Simulation summary

1. Ni₃Cu(111) in Pm-3m, #221, 6.0 Å thick: PBEsol (remark: doubtful) net magnetic moment μ 0.45 μ_B/atom
2. bcc Fe in Im-3m: r2SCAN net magnetic moment μ 2.64 μ_B/atom [expt.: saturation moment per atom = 2.22 μB (from saturation magnetisation)]
3. dhcp Co in P63/mmc, (0001) surface, 9.9 Å film: PBE net magnetic moment μ 1.69 μ_B/atom
4. Ni₂Co(0001) in P-3m1, #164, 18.0 Å thick: LDA net magnetic moment μ 0.96 μ_B/atom
5. FeCo(11-20) in P-6m2, #187, 6.1 Å thick: PBE (remark: doubtful) net magnetic moment μ 2.26 μ_B/atom
6. VHfS₄, free-standing 2D crystal: BLYP net magnetic moment μ 0.17 μ_B/atom
7. CrAgSe₂ in R3m, #160: PBE net magnetic moment μ 0.75 μ_B/atom [expt.: saturation moment per atom = 0.7 μB (hexagonal delafossite-type, polar R3m, single crystal, in a saturating field, pulsed-field magnetization)]
8. rutile VO2 in P42/mnm, (001) surface, 4.3 Å film: LDA net magnetic moment μ 0.11 μ_B/atom
9. VSr₂O₄, film with its surfaces parallel to the (001) planes, about 13 Å thick, with calcium in place of the outermost strontium: r2SCAN net magnetic moment μ 0.14 μ_B/atom
10. AgNi₃ in Pm-3m, #221: PBEsol net magnetic moment μ 0.37 μ_B/atom
11. CsCl-type PdMn: LDA (VWN) (remark: not the ground state) net magnetic moment μ 2.17 μ_B/atom
12. rock-salt GdN(001), 7.3 Å thick: PBEsol net magnetic moment μ 3.50 μ_B/atom
13. Co₂HfSc(110) in Fm-3m, #225, 8.9 Å thick: PBE net magnetic moment μ 0.03 μ_B/atom
14. PdCo in P4/mmm, #123: rSCAN net magnetic moment μ 1.18 μ_B/atom [expt.: PdCo (Fm-3m): saturation moment per atom = 1.16 μB (extrapolated to 0 K and infinite field, magnetic induction)]
15. L10 GaMn in P4/mmm, #123: LDA net magnetic moment μ 1.21 μ_B/atom
16. AlMnCrSb in P2₁, #4: r2SCAN+rVV10 net magnetic moment μ 1.26 μ_B/atom
17. Fe3Rh3SiGe2 in P-6: r2SCAN net magnetic moment μ 0.99 μ_B/atom
18. rock-salt MnO(001), 13.0 Å thick: PBEsol (remark: not the ground state) net magnetic moment μ 2.33 μ_B/atom
19. RuZrSr₂O₆ in I4/m, #87: LAK net magnetic moment μ 0.20 μ_B/atom
20. NiFe₂(0001) in P-3m1, #164, 9.7 Å thick: PBEsol net magnetic moment μ 2.07 μ_B/atom